| Formula | Space group | Case | Theory | Remark | Calculated largest eigenvalue gap in the neighborhood of the Fermi level [eV] | Calculated electronic gap between occupied and empty levels [eV] | measured |
|---|---|---|---|---|---|---|---|
| MgZn5Se4Te2 | P31m | antimony incorporated on the selenium sublattice (SbSe) (site 1 of 2), 1 of 12 replaced | DFT-HSE06 | - | 2.084 | 0.000 | - |
| InGa2Al2N5 | Imm2 | neutral oxygen in an interstitial position (O_i), 30-atom supercell | DFT-HSE06 | - | 3.087 | 3.087 | - |
| TiSn3S7Se | R3m | chlorine incorporated on the sulfur sublattice (ClS) (site 3 of 3), 1 of 14 replaced | DFT-HSE06 | - | 1.157 | 0.000 | - |
| Ga6Se5S | - | Te substituting for Se (site 4 of 5) in a sheet, 1 in 15 | DFT-HSE06 | - | 2.884 | 2.884 | - |
| SnGe6STe6 | Cm | neutral germanium vacancy defect (VGe) (site 3 of 6), 42-atom supercell | optPBE-vdW | - | 0.401 | 0.000 | - |
| rhombohedral La2MnNiO6 | R-3 | - | DFT (LDA) | - | 0.203 | 0.203 | La2MnNiO6 (P21/c): band gap 1.4 eV |
| Y2Sc3AlN6 | Pm | neutral aluminum-on-yttrium antisite defect (AlY) (site 2 of 2), 24-atom supercell | GW (G0W0 from r2SCAN) | - | 1.572 | 1.572 | - |
| Hg2SiS4 | I-4 | gallium incorporated on the mercury sublattice (GaHg) (site 2 of 2), 1 of 10 replaced | DFT-HSE06 | - | 2.188 | 0.000 | - |
| ferroelectric lithium metatantalate | R3c | beryllium incorporated on the lithium sublattice (BeLi), 1 of 8 replaced | mBJ | - | 4.832 | 0.000 | undoped LiTaO3 (R3c): band gap 4.53 eV (powder, diffuse reflectance) |
| Cd2Zn3O5 | R-3m | manganese incorporated on the zinc sublattice (MnZn) (site 1 of 2), 1 of 12 replaced | DFT-HSE06 | doubtful: the result may have an error that comes from the set-up or the analysis | 0.673 | 0.673 | Cd0.4Zn0.6O (alloy, wurtzite, P63mc): optical gap 2.95 eV (direct, electrodeposited polycrystalline film, optical transmission) |
| Pb3S2Te | P-1 | neutral lead vacancy defect (VPb) (next to 3 S and 3 Te), 24-atom supercell | DFT (LDA) | - | 0.708 | 0.000 | - |
| B2NP | P-4m2 | neutral phosphorus-on-nitrogen antisite defect (PN), 64-atom supercell | DFT-HSE06 | - | 1.885 | 1.885 | - |